Computed values

Q: What does r2SCAN give for MgSiO3 in Pbcn?
A: The r2SCAN electronic dielectric constant is 2.68.
In experiments on MgSiO3 (Pbca), the electronic permittivity is 2.66 (along c, 60 K, polarised infrared reflectance).

Q: What does r2SCAN give for Ag$_{3}$AuO$_{2}$ in R$\bar{3}$m?
A: The r2SCAN electronic dielectric constant is 7.03.

Task: estimate the r2SCAN result for K$_{4}$Zr$_{5}$O$_{12}$ in P$\bar{3}$m1.
Answer: r2SCAN electronic dielectric constant 3.82

Task: estimate the r2SCAN result for orthorhombic perovskite bismuth indate in Pna2$_{1}$.
Answer: r2SCAN electronic dielectric constant 5.44

Task: estimate the r2SCAN result for ilmenite-type TlSbO3 in R-3.
Answer: r2SCAN electronic dielectric constant 4.24

Q: What does r2SCAN give for ordered AlSb$_{0.5}$As$_{0.5}$ in I$\bar{4}$2d?
A: The r2SCAN electronic dielectric constant is 9.40.

Q: What does r2SCAN give for Ca2SiS4 in Pnma?
A: The r2SCAN electronic dielectric constant is 4.08.

Task: estimate the r2SCAN result for lithium hexafluorotantalate in R$\bar{3}$.
Answer: r2SCAN electronic dielectric constant 2.22